crystal & space group & case & method & remark & result & lab value \\
\hline
La2YSc3O9 & P3m1 & - & MACE-MPA-0 (machine-learned potential) & without LO-TO splitting & highest-frequency Γ mode without LO–TO splitting 607 1/cm & - \\
Pb2ZrSnO6 & #38 & (100) biaxial strain, ε = -2% & r2SCAN meta-GGA & - & a-axis length 8.311 Å; length of lattice vector b 5.739 Å; c-axis length 5.820 Å; ρ 8.619 g/cc; mean NN distance 2.096 Å; minimum first-shell distance around O 1.994 Å & - \\
HfTi5C3N3 & Pm & +1.5% shear strain between [001] and [010] & WC & - & density of electronic states g(E) within roughly 0.4 eV on either side of the Fermi level 0.310 states/eV per atom; energy difference ΔE with respect to the unstrained lattice 1.471 meV atom⁻¹; τ_shear 3.129 GPa & - \\
ordered TlGeCl1.5Br1.5 & #115 & under an applied pressure of 0.5 GPa & DFT (PBEsol) & - & ΔV/V -1.587 % & - \\
tetragonal PbTiO3 & #99 & (001) biaxial strain, ε = +0.5% & SCAN & doubtful: it relaxed to a cell whose proportions differ from the given one's by over 8% & V/N 13 A^3/atom & unstrained PbTiO3 (P4mm): volume 12.62 Å³/atom (298 K, diffraction) \\
PdPtCu6 & #225 & - & WC & - & calculated E_gap 0.0 eV & - \\
CsKAgBiBr6 & #216 & - & HSE06@PBE & - & calculated E_gap 2.0 eV & - \\
AgCuAl2 & #187 & (0001) biaxial strain, ε = -0.5% & DFT (PBEsol) & - & V/N 15 A^3/atom & - \\
TiTaWSi6 & #3 & -3% [001] uniaxial strain & r2SCAN meta-GGA & - & distance from W to its farthest first-shell neighbor 2.712 Å; mean lateral strain ε_lat 0.467 % & - \\
InGa3Al2P6 & #115 & (110) biaxial strain, ε = -3% & DFT (PBEsol) & without LO-TO splitting & highest-frequency Γ mode without LO–TO splitting 464 1/cm & - \\
Nb2WCN2 & #38 & - & DFT-LDA & - & density of electronic states g(E) within roughly 0.4 eV on either side of the Fermi level 0.135 states/eV per atom & - \\
NbSiC2 & #160 & - & PET-OMat-S (machine-learned potential) & - & elastic tensor component C44 47.44 GPa; ν_VRH 0.315; polycrystalline longitudinal sound velocity 7.738 km s⁻¹; speed of sound (shear waves, polycrystal) 4.022 km s⁻¹; Debye temperature (elastic) 577.9 K & - \\